First-principles data

Crystal	Space group	System	Method	Remark	Result	observed
Cd4Se3Te	Cm	+1.2% biaxial strain in the (100) plane	HSE06@PBE	-	theoretical direct gap E_g,dir 1.113 eV	-
HfAg3	Pm-3m, No. 221	lattice fixed to that of VAg3	WC	-	theoretical E_gap 0.00 eV	-
Li8WSe3O16	P2, No. 3	-	DFT (r2SCAN)	-	formation energy -1.70 eV atom⁻¹	-
ordered Sr0.5Ca0.5Sn2O5	P1, No. 1	-	MACE-MPA-0 (machine-learned potential)	-	formation energy -2.12 eV atom⁻¹	-
V4MoIr5	P4/mmm, No. 123	-	DFT (PBEsol)	-	formation energy -0.47 eV atom⁻¹	-
Cd2As3I	C2/c, No. 15	-1% (010) biaxial strain	DFT (PBEsol)	-	electron band mass 0.24 m_0	-
Pd4NiAgSn2	Pmmm, No. 47	-	MS1	doubtful: it includes the strain energy of another functional's geometry	formation energy -0.36 eV atom⁻¹	-
ordered Mg2Sn0.5Si0.5O4	P3m1, No. 156	-	DFT (LDA)	-	hole effective mass (harmonic mean over directions) 3.233 m_0	-
Fe2Co2Ni5	C2/m, No. 12	-	MEAM (force field)	without LO-TO splitting	highest phonon wavenumber at q = 0 (without LO–TO splitting) 302 cm⁻¹	-
NiPt3O8	P-3m1, No. 164	+2.25% biaxial (0001) strain at constant perpendicular cell length	hybrid DFT (HSE06)	-	theoretical direct gap E_g,dir 2.022 eV	-
Rb3RhH6	Fm-3m, No. 225	-	DFT (r2SCAN)	-	bulk modulus K 25 GPa	-
Cs2Sn2O5	C2/m, No. 12	-	MACE-MPA-0 (machine-learned potential)	-	bulk modulus K 46 GPa	-
Sc3PbO	Pm-3m, No. 221	-	hybrid DFT (HSE06)	-	lowest Γ-point phonon frequency excluding acoustic modes (imaginary reported as negative) 131.3 cm⁻¹	-
BaAg2HfSe4	I222, No. 23	-	DFT (r2SCAN)	-	formation energy -1.20 eV atom⁻¹	-
HfFePb2O6	Fm-3m	-	LAK	doubtful: it includes the strain energy of another functional's geometry	formation energy -2.16 eV atom⁻¹	-
Sr2CdGeN	P21/m, No. 11	-3% biaxial (001) strain at constant perpendicular cell length	DFT (r2SCAN)	-	mean nearest-neighbour (NN) spacing 2.396 Å; minimum distance from Cd to its nearest neighbors 2.146 Å; first-shell Cd bond distance (max.) 2.146 Å	-
La2NiVO6	R-3, No. 148	at a pressure of 4.5 GPa	SevenNet-0 (machine-learned potential)	-	volume 11.9 Å3/atom	-
ordered BiAsSe2Te0.25S0.75	Pm, No. 6	-	rev-vdW-DF2	doubtful: the gap is so narrow that the bands may be inverted	electron band mass 0.13 m_0	-
C14H14N4O6	P-1, No. 2	-	PET-MAD-S 1.6+D3(BJ) (machine-learned potential)	-	lowest Γ-point phonon frequency excluding acoustic modes (imaginary reported as negative) 48.65 cm⁻¹	-
AuAlSnSe4	P1, No. 1	-	DFT (r2SCAN)	-	theoretical E_gap 0.00 eV	-
Sr2MnNbO6	I4/m, No. 87	-	SOGGA	doubtful: it relaxed to a cell whose proportions differ from the given one's by over 8%	formation energy -2.72 eV atom⁻¹	-
La2Pt5Si2	P4/mmm, No. 123	-	TM	-	theoretical E_gap 0.00 eV	-
Pb3TaHf2O9	P-3m1, No. 164	-	DFT (r2SCAN)	-	crystallographic density D_x 10.46 g cm⁻³; mean nearest-neighbour (NN) spacing 2.196 Å; unit-cell edge length a 5.807 Å; lattice parameter c 7.086 Å; average distance from the Hf site to its 6 nearest neighbors 2.074 Å	-
Zr4Mo2C3	P3m1, No. 156	-	PET-OMat-S (machine-learned potential)	-	VRH shear modulus G 44.93 GPa; Young's modulus (Voigt–Reuss–Hill average) 123.2 GPa; elastic stiffness coefficient c11 292.9 GPa; elastic stiffness coefficient c12 87.51 GPa; elastic stiffness coefficient c13 99.73 GPa; elastic stiffness coefficient c33 272.1 GPa	-
Cu2ZnGeTe4	I-4, No. 82	-	MACE-MPA-0+D3(BJ) (machine-learned potential)	-	formation energy -0.11 eV atom⁻¹	-
Fe2YO	Imma, No. 74	ε_[010] = -1.5%, uniaxial	PBEsol+DMFT	doubtful: the result may have an error that comes from the set-up or the analysis	largest long-lived d-shell local moment in the paramagnetic state 1.189 Bohr magnetons; largest equal-time local magnetic moment of any d shell 2.005 Bohr magnetons; quasiparticle mass renormalization 2.732	-
FeCo3Ge	Cmcm, No. 63	at a pressure of 6 GPa	DFT (r2SCAN)	-	net magnetic moment μ 1.49 Bohr magnetons per atom	-
TaRh2	Immm	-	DFT (PBEsol)	-	volume 14.8 Å3/atom	-
RbNa2AgO2	I4/mmm, No. 139	-	DFT (PBEsol)	-	bulk modulus K 40 GPa	-
C8H12N4	P-1, No. 2	-	HSE06+D3	doubtful	hole effective mass (harmonic mean over directions) 8.335 m_0	-
β-tridymite silica	-	applied [1-100]–[0001] shear of +2.4%	hybrid DFT (HSE06)	-	electron band mass 0.60 m_0	SiO2 (amorphous): electron mass 0.5 m_e (film, tunnelling effective mass, thermally grown thin oxide, Fowler-Nordheim tunnelling)
C12H4Cl4S4	P21/c, No. 14	at a pressure of 4 GPa	PET-OMat-S+D3(BJ) (machine-learned potential)	-	volume 12.2 Å3/atom	C12H4Cl4S4 (P21/c) at ambient pressure: volume 14.94 Å³/atom (123 K, diffraction)